First-principles data

Task: estimate the DFT (r2SCAN) result for BiSc3Te2 (R-3m).
Answer: calculated E_gap 0.00 eV

Q: What does DFT (r2SCAN) give for Ti₂NiSi₂ (C2/m)?
A: The calculated E_gap is 0.00 eV.

Q: What does hybrid DFT (HSE06) give for Ge₄SeS₃ (P1̄)?
A: The calculated E_gap is 1.63 eV.

As measured, CuBS2 (I-42d) has an optical gap of 3.61 eV (at an unstated temperature, by diffuse reflectance, on a powder).
Task: estimate the hybrid DFT (HSE06) result for CuBS2 (I-42d).
Answer: calculated E_gap 2.76 eV

Task: estimate the hybrid DFT (HSE06) result for CuGeAsTe (Pmn2₁).
Answer: calculated E_gap 0.00 eV

Task: estimate the hybrid DFT (HSE06) result for Ag₂CdGeTe₂Se₂ (C2).
Answer: calculated E_gap 0.72 eV

Task: estimate the hybrid DFT (HSE06) result for erbium hafnate pyrochlore (remark: 4f levels left out).
Answer: calculated E_gap 4.44 eV

Q: What does HSEsol give for CsTe4 (P21/c)?
A: The calculated E_gap is 0.90 eV.

Task: estimate the vdW-DF3-opt2 result for AgBiO₂ (P2₁/m).
Answer: calculated E_gap 1.21 eV

Q: What does HSE06 with spin-orbit coupling give for MgCd₂ZnTe₄ (I4̄)?
A: The calculated E_gap is 1.77 eV.

As measured, InPS4 (I-4) has a band gap of 3.44 eV.
Q: What does B3LYP give for InPS₄ (I4̄)?
A: The calculated E_gap is 3.72 eV.

In the lab, Cu3NbSe4 (P-43m) shows a band gap of 2.14 eV (powder, optical absorption).
Q: What does HSEsol give for sulvanite-type copper niobium selenide?
A: The calculated E_gap is 2.21 eV.

Task: estimate the hybrid DFT (HSE06) result for Cu2HgSiS4 (I-42m).
Answer: calculated E_gap 1.57 eV

Task: estimate the hybrid DFT (HSE06) result for CuBe₂GaS₄ (I4̄2m).
Answer: calculated E_gap 3.41 eV

Task: estimate the r2SCANh result for Zr₃TiSn₄O₁₂ (Pm).
Answer: calculated E_gap 3.32 eV

Task: estimate the hybrid DFT (HSE06) result for Y4C2F (R3m).
Answer: calculated E_gap 0.00 eV

Q: What does hybrid DFT (HSE06) give for orthorhombic zinc silicon nitride (Pna2₁)?
A: The calculated E_gap is 4.91 eV.

Task: estimate the hybrid DFT (HSE06) result for Ag₂HgGeTe₄ (I4̄).
Answer: calculated E_gap 0.57 eV

Task: estimate the DFT (r2SCAN) result for Ba₂BiO₄ (I4/mmm).
Answer: calculated E_gap 0.00 eV

Q: What does hybrid DFT (HSE06) give for Ba₂CuO₂I (P2₁/m)?
A: The calculated E_gap is 3.96 eV.

Q: What does DD-r2SCANH with spin-orbit coupling give for CaNb₂O(P₄O₁₃)(P₂O₇) (C2/m)?
A: The calculated E_gap is 5.99 eV.

Experimentally, ZnCN2 (I-42d) has a band gap of 4.32 eV (indirect gap).
Task: estimate the hybrid DFT (HSE06) result for zinc cyanamide (I4̄2d).
Answer: calculated E_gap 4.94 eV

Q: What does DFT (r2SCAN) give for Y₂C₂Te (C2/c)?
A: The calculated E_gap is 0.00 eV.

Task: estimate the HSE06 with spin-orbit coupling result for CdSiAsP (Cc).
Answer: calculated E_gap 1.77 eV

Q: What does r2SCANh give for MnIn₂F₆ (Imma)?
A: The calculated E_gap is 2.96 eV.

Task: estimate the GW (G0W0 from r2SCAN) result for Tl₄As₂S₅ (Cm) (start: r²SCAN).
Answer: calculated E_gap 1.82 eV

Task: estimate the DFT (r2SCAN) result for barium cadmium niobate (P3̄c1).
Answer: calculated E_gap 3.52 eV

Experiment gives In0.5Ga1.5O3 (alloy, monoclinic beta-Ga2O3 type (dominant), C2/m) a band gap of 4.55 eV (film).
Task: estimate the DD-r2SCANH with spin-orbit coupling result for InGa3O6 (Cm).
Answer: calculated E_gap 4.53 eV

Task: estimate the hybrid DFT (HSE06) result for Ag2InGaS4 (I-4).
Answer: calculated E_gap 1.85 eV

Q: What does hybrid DFT (HSE06) give for Bi₂MnScO₆ (P1̄)?
A: The calculated E_gap is 2.94 eV.

Q: What does hybrid DFT (HSE06) give for KV3O7 (C2/m)?
A: The calculated E_gap is 1.88 eV.

Task: estimate the hybrid DFT (HSE06) result for orthorhombic yttrium fluoride (Pnma).
Answer: calculated E_gap 10.05 eV